DFT results

formula  symmetry  system  functional  result  experimental value
TiSi (titanium monosilicide)  Cmmm  -  DFT-LDA  lowest Γ-point phonon frequency excluding acoustic modes (imaginary reported as negative) 136.5 cm⁻¹  -
Ni3RuSi2  P-3m1  -  GGA-PBE  theoretical energy gap 0.00 eV  -
BaSrTi2O6 (BST50)  Pm  -  GGA-PBE  theoretical min. direct gap 2.227 eV  BaSrTi2O6 (alloy, Pm-3m): smallest direct gap 3.96 eV (film, optical transmittance)
Au3InO2  Pmma  +0.75% uniaxial strain parallel to [001]  GGA-PBEsol  theoretical energy gap 0.00 eV  -